Calculated properties

MoWS₂Se₂ (Pm), neutral antisite Mo on the W sublattice (MoW) (next to 4 S and 2 Se), periodic cell with 24 atoms
functional: GFN1-xTB (tight binding)
calculated largest eigenvalue gap in the neighborhood of the Fermi level: 1.258 eV
calculated HOMO-LUMO gap: 1.258 eV
measured: MoWS2Se2 (alloy, P63/mmc): optical gap 1.74 eV (nanostructure, UV-Vis absorbance)

ZnMgSe₂ (R3m)
functional: PBEsol+D3
second-order elastic constant C13: 40.87 GPa
second-order elastic constant C33: 97.74 GPa
second-order elastic constant C44: 14.14 GPa

B11 AgTi (P4/nmm)
functional: DFT (LDA)
remark: doubtful: it includes the strain energy of another functional's geometry
ΔH_f: -0.04 eV atom⁻¹
measured: formation enthalpy -3.199 kJ/mol, or -0.01658 eV/atom (powder, direct synthesis calorimetry)

Ti₂N₂FBr (Pmm2)
functional: PBE+D3(BJ)
ΔH_f: -1.84 eV atom⁻¹

Sn2S3Se (Pmc21), sheet, 2 layers
functional: revPBE+D3(BJ)
remark: doubtful
electron affinity (EA): 5.62 eV

WS2, sheet
functional: DFT-HSE06
electron affinity (EA): 3.58 eV

ZrTe2 (P-3m1)
functional: LDA+SOC
N(E) within ~0.2 eV of E_F: 0.361 states/eV per atom
mean carrier speed at the Fermi energy: 5.013 10⁵ m/s

VWS₂Te₂ (P6̄m2), substitutional Se impurity at the Te site (Se_{Te}), substitution level 1/8
functional: DFT (LDA)
N(E) within ~0.4 eV of E_F: 0.491 states/eV per atom
spin polarization near the Fermi level: -7.31 %
M_tot per cell: 1.446 μ_B
largest single-site spin moment (m_max): 0.369 μ_B

TiHfSbP (P6₃mc), substitutional Cl impurity at the P site (ClP), substitution level 1/8
functional: DFT-PBE
substitution energy: 2.03 eV

(110) ZrHfCN surface (P4/mmm), d_slab = 9.2 Å
functional: DFT-PBE
WF: 3.00 eV

tantalum(IV) sulfide (R3̄m), freestanding sheet, 5 monolayers
functional: rSCAN
WF: 5.24 eV
measured: TaS2 (P63/mmc): work function 5.6 eV

InGa3S4 (P3m1), Al substituting for Ga (site 2 of 3), 1 in 12
functional: PBE+D3(BJ)
lattice parameter a: 3.651 Å
unit-cell parameter c: 15.72 Å
⟨d⟩ from the doped site to its 4 NNs: 2.353 Å
lattice volume change on a per-atom basis: -0.071 %